Computed values

With GFN1-xTB (tight binding), we obtain for AlB4NAs4 (R3m) (at 5 GPa) a volume of 12.8 Å³/atom. Calculations on MoNi3 (Pmmn) (+2.4% biaxial strain in the (001) plane) with HSE06 hybrid DFT yield a volume of 11.8 Å³/atom. In the lab, unstrained MoNi3 (Pmmn) shows a volume of 11.90 Å³/atom (diffraction).